DFT results

DFT (r2SCAN) predicts that Sc3Nb2Si3 (P63/mcm) has a total magnetic moment per atom of 0.00 μB per atom. DFT (r2SCAN) predicts that AlRuO4 (I41md) has a formation energy of -1.99 eV per atom. hybrid DFT (HSE06) gives ordered Sc0.75In0.25N (Pm-3m) a theoretical energy band gap of 1.43 eV. DFT (r2SCAN) predicts that Fe6AlB6 (Cmmm) has a bulk modulus B0 of 239 GPa. rev-vdW-DF2 gives Hg3Ti5Br4Cl6 (Cm) a formation energy of -1.21 eV per atom. DFT (r2SCAN) predicts that RbMn6Ge2 (P4/mmm) (remark: the magnetic order is undecided) has a maximum magnetic moment on an individual atom of 3.93 μB, a volume magnetization μ0M of 0.00 T and an unsigned degree of spin polarisation at EF of 0.00 %. DFT (r2SCAN) predicts that RhTaO4 (P2) has a total magnetic moment per atom of 0.00 μB per atom. In the lab, ZrSnS3 (Pnma) shows a band gap of 1.16 eV (powder, optical measurement). r²SCAN+rVV10 gives ZrSnS3 (Pnma) a theoretical energy band gap of 1.13 eV. DFT (r2SCAN) predicts that Zr4PbO2 (P63/mmc) has an atomic volume of 17.0 Å³/atom. DFT (r2SCAN) gives Hf5Ga2B8 (P-6m2) a formation energy of -0.90 eV per atom. DFT (r2SCAN) predicts that Mn4Rh3Te4 (I-42m) has a formation energy of -0.44 eV per atom. r²SCAN+U predicts that double perovskite NiMnIn2O6 has an atomic volume of 10.4 Å³/atom. DFT (r2SCAN) gives Li2PdGa (F-43m) a G-modulus of 31 GPa and a modulus of elasticity of 82 GPa. DFT (r2SCAN) gives Fe3CoAl4 (P4/mmm) a D_calc of 5.66 g/cc, an energy above the lowest-energy combination of other phases of 15 meV/atom, an E_coh of 4.44 eV per atom and a N(EF) of 0.23 per eV per atom. r²SCAN+rVV10 predicts that nickel(II) selenate (Cmcm) has a maximum magnetic moment on an individual atom of 1.65 μB, a volume magnetization μ0M of 0.00 T and an energy of the lowest non-ferromagnetic order relative to the ferromagnetic state of -22 meV per magnetic atom. DFT (r2SCAN) predicts that Ca2TaO4 (Pbca) has a D_calc of 5.79 g/cc, an E_coh of 6.43 eV per atom and a N(EF) of 0.272 per eV per atom.